DFT results

Within r2SCAN, ZrWS4 (P2/m) (remark: doubtful: it includes the strain energy of another functional's geometry) is found to have a formation energy from the elements of -1.12 eV per atom.
Within rVV10, solid hydrogen peroxide (HO) (pressurized to 8 GPa) is found to have a volume of 6.4 A^3/atom. In the lab, HO (P41212) at ambient pressure shows a volume of 8.24 Å³/atom (diffraction).
Within MACE-MPA-0 (machine-learned potential), AuGaSe2O8 (C2/m) (remark: doubtful: it relaxed to a cell whose proportions differ from the given one's by over 8%) is found to have a volume of 18.3 A^3/atom.
MgAl2Se4 (I-42m) was studied in GW (G0W0@HSE06), where its theoretical smallest valence-to-conduction band gap at the same k-point equals 3.910 eV.